crystal & symmetry & case & measured & theory & remark & result \\
\hline
CuLaO₃ (112̄0) & R3̄c, no. 167 & t_film = 5.5 Å & - & PBEsol & - & work function 6.2 eV \\
zinc sulfide (ZnS) & - & film, in (101̄0) orientation,, ~13 Å thick, outermost S replaced by Se & - & HSE06@PBE & - & ionization energy 6.3 eV \\
Se₂SnZn & R3m, no. 160 & 2D sheet, layer count 1 & - & HSE06@PBE & doubtful & electron affinity 4.7 eV \\
AsFPSb₂ & C2/m, no. 12 & - & - & PET-MAD-S 1.6 (machine-learned potential) & - & formation energy -0.5 eV/atom \\
fluorite-type nickel disilicide & - & palladium-for-nickel substitution, 1 in every 8 substituted & - & PBE & - & lattice constant a 5.495 Å; mean distance from the doped site to its 8 nearest neighbours 2.463 Å; change in volume per atom 2.857 % \\
In2AsSb & P-4m2 & neutral In-on-Sb antisite, 32-atom cell, from the pure elements & - & PET-OMat-S (machine-learned potential) & - & formation energy 1.3 eV \\
MnP-type platinum silicide (100) & - & t_film = 11.2 Å & - & LDA & doubtful: it includes the strain energy of another functional's geometry & surface energy 1.9 J/m2 \\
C₃NbTa₂ (010) & Immm, no. 71 & t_film = 6.7 Å & - & PBE & - & work function 3.6 eV \\
Cd8SeSTe6 & Cm & - & - & PBEsol & - & mean distance from Se to its 4 nearest neighbours 2.666 Å; mean distance from S to its 4 nearest neighbours 2.575 Å \\
AgCuNiAl & F-43m & neutral Cu vacancy, 32-atom cell & - & LDA & - & density of states within about 0.4 eV of the Fermi level 0.433 states/eV per atom \\
zirconium carbosulfide MAX phase & - & - & a = 3.396, c = 12.11 Å (diffraction), density 6.2 g/cm³ (theoretical density from lattice parameters) & PBEsol & - & lattice constant a 3.386 Å; lattice constant c 12.10 Å; density 6.262 g/cm³; mean distance to the nearest neighbour 2.394 Å; shortest distance between two atoms 2.307 Å \\
PtRu & C2/m, no. 12 & - & - & LDA & doubtful: it includes the strain energy of another functional's geometry & energy of mixing from Ru and Pt in the P63/mmc structure 54.25 meV/atom \\